Simulation summary

1. lutetium iron oxide LuFeO3 (No. 63): r²SCANh calculated least direct gap 2.69 eV, density 8.74 g/cm³; vs observed: LuFeO3 (Pnma): optical gap = 2.06 eV (taking the gap as direct, at an unstated temperature, from a Tauc plot of absorbance, on a powder), density = 8.46 g/cm³ (single crystal, X-ray density, X-ray diffraction)
2. SmSeO3Cl (No. 62): r²SCAN+rVV10 (remark: 4f levels left out) calculated least direct gap 4.99 eV
3. silver gold indium iodide AgAu2InI6 (No. 82): GGA-PBE calculated least direct gap 1.42 eV
4. Rb-Sr-Bi compound RbSrBi (No. 194): HSE calculated least direct gap 0.30 eV
5. mercury indium fluoride HgInF5 (No. 47): HSE calculated least direct gap 4.36 eV, density 5.66 g/cm³, energy above competing phases 18 meV/atom
6. cesium strontium chloride (No. 63): HSE calculated least direct gap 6.67 eV
7. thallium copper oxide Tl2Cu3O4 (No. 12): HSE calculated least direct gap 2.39 eV
8. CrLi4Br6F (No. 216): r²SCAN+U calculated least direct gap 1.92 eV